At the r²SCAN level, LaAgCdSb2 (space group P3m1) shows a volume of 29 Å³ per atom.
According to PBEsol, normal spinel MgAl₂O₄ has a volume of 10 Å³ per atom. In experiments on it, the volume is 9.87 Å³/atom (diffraction).
At the PET-MAD-S 1.6+D3(BJ) (machine-learned potential) level, Ga₇As₆Sb (space group I-4m2) shows a volume of 23 Å³ per atom.
At the vdW-DF2 level, MgHg₄Se₄Te (space group I-4m2) shows a volume of 34 Å³ per atom.
According to TPSS, ZrIn₂Zn (space group I4/mmm) has a volume of 20 Å³ per atom.
According to r²SCAN, HfMoP (space group P-62m) has a volume of 16 Å³ per atom.
According to PBEsol, AlGaPSb (space group Pmc21) has a volume of 24 Å³ per atom.
According to GFN1-xTB (tight binding), Pb₄Se₂STe (space group Cm) (+1% [001] uniaxial strain) has a volume of 26 Å³ per atom.
At the HSE06 level, NaLi₃Be₂TeS₃ (space group Cm) shows a volume of 18 Å³ per atom.
At the r2SCAN+rVV10 level, MoSnPtS₆ (space group Cm) shows a volume of 21 Å³ per atom.
At the r²SCAN level, TaAu (space group Pm-3m) (1 + 1 superlattice) shows a volume of 18 Å³ per atom.
At the HISS level, SrSiAs₂ (space group I-42d) shows a volume of 25 Å³ per atom.